Compound, Space group, Theory, ΔHf [eV/atom], expt.
AlGeSbO6, "P312, #149", r2SCAN, -2.00, -
Na2UF6, P-3, r2SCAN+U, -3.62, -
GdPd2Bi, Fm-3m, r2SCAN, -0.73, -
Pa2O5, "Pbam, #55", r2SCAN, -3.81, -
Ba2Rh3In, "P6_3/mmc, #194", r2SCAN, -0.28, -
Ti2CoH6, Fm-3m, r2SCAN, -0.25, -
SrCu2Cl6, "P-1, #2", r2SCAN+rVV10, -1.43, -
CsLiNb2O6, "P-3, #147", r2SCAN+rVV10, -2.75, -
Co5Mo7N12, "R-3, #148", r2SCAN, -0.37, -
La3PI3, P-31m, r2SCAN+rVV10, -1.61, -
CdTe, I41md, r2SCAN+D4, -0.20, "CdTe (F-43m): formation enthalpy = -92.5 kJ/mol (single crystal, 298 K)"
AuBr, Cmcm, r2SCAN+D4, -0.07, AuBr (phase not stated): formation enthalpy = -3.3 kcal/mol
Ba2AcBiO6, "I4/m, #87", HSE06, -2.34, -
Sr2HgNi2O5, "P-3m1, #164", r2SCAN+U, -1.54, -
Mn3Fe2Se6, "C2, #5", r2SCAN, -0.65, -
In2TiBr6, "P-31m, #162", r2SCAN+rVV10, -1.05, -
BaCuP, "P6_3/mmc, #194", PBE, -0.78, -
MnRuOs, "Amm2, #38", r2SCAN, 0.01, -
Tl11InI8, "P4, #75", PBE, -0.41, -
CsRb2LuTa2O8, "P-3m1, #164", r2SCAN, -2.90, -
TlI, I-43m, r2SCAN, -0.60, TlI (Cmcm): formation enthalpy = -123.8 kJ/mol (298 K)
rhombohedral NdOF, -, PBE, -3.74, "formation enthalpy = -1202 kJ/mol, or -4.152 eV/atom (powder, 298 K, oxide melt drop solution calorimetry)"
HgF2, "Pmm2, #25", r2SCAN, -1.54, HgF2 (Fm-3m): formation enthalpy = -405 kJ/mol (298 K)
Cu2Mn3O8, "C2/m, #12", r2SCAN, -1.60, -